* AlGaSnI$_{6}$ (R3), uniaxially strained by +1% along [1-100], zero transverse strain: HSE06+D3(BJ) calculated lowest direct band-gap energy E$_{dir}$ 2.829 eV, elastic strain energy 0.323 meV atom⁻¹, uniaxial tensile stress (negative in compression) 0.262 GPa
* 2H-WS$_{2}$, shear strain of +3.6% between the [0001] and [11-20] directions: r²SCAN+D3(BJ) calculated lowest direct band-gap energy E$_{dir}$ 1.895 eV [measured: unstrained WS2 (P63/mmc): smallest direct gap = 1.98 eV (300 K, A exciton transition energy, exciton binding not added)]
* AlBP2 (P3m1), +2% uniaxial strain along [11-20], other dimensions held: HSE06 hybrid DFT calculated lowest direct band-gap energy E$_{dir}$ 1.922 eV
* rock-salt ScN (Fm-3m): HSE06 hybrid DFT calculated lowest direct band-gap energy E$_{dir}$ 1.995 eV [measured: smallest direct gap = 2.1 eV (rock-salt)]
* MgS (P42/mnm), -1% biaxial strain in the (110) plane: DSH calculated lowest direct band-gap energy E$_{dir}$ 5.547 eV
* ordered Hg$_{0.25}$Mg$_{0.75}$Se$_{0.75}$Te$_{0.25}$ (P3m1), -1.2% (11-20) biaxial strain: HSE06 hybrid DFT calculated lowest direct band-gap energy E$_{dir}$ 1.298 eV, elastic strain energy 1.630 meV atom⁻¹, avg. in-plane stress (+ = tension) -0.744 GPa
* TiSn$_{3}$S$_{5}$Se$_{3}$ (P3m1): DFT (PBEsol) calculated lowest direct band-gap energy E$_{dir}$ 0.304 eV
* Sr2ZnCdO2Se2 (Cm), on the lattice of Sr2ZnCdO2Te2: BEEF-vdW calculated lowest direct band-gap energy E$_{dir}$ 1.354 eV
* Ag$_{3}$TaSe$_{4}$ (P-43m): r²SCAN0 calculated lowest direct band-gap energy E$_{dir}$ 3.830 eV
* BN (F-43m), shear strain of +2.25% between the [110] and [001] directions: TASK calculated lowest direct band-gap energy E$_{dir}$ 9.962 eV [measured: BN (hexagonal layered, P63/mmc): smallest direct gap = 6.36 eV (film, 300 K, photocurrent excitation spectroscopy)]
* β-BaZrF$_{6}$, +3% (001) biaxial strain: evGW@r²SCAN calculated lowest direct band-gap energy E$_{dir}$ 11.87 eV
* K2BiIO6 (Fm-3m): DFT (PBEsol) (remark: doubtful: two programs disagree under PBEsol) calculated lowest direct band-gap energy E$_{dir}$ 1.434 eV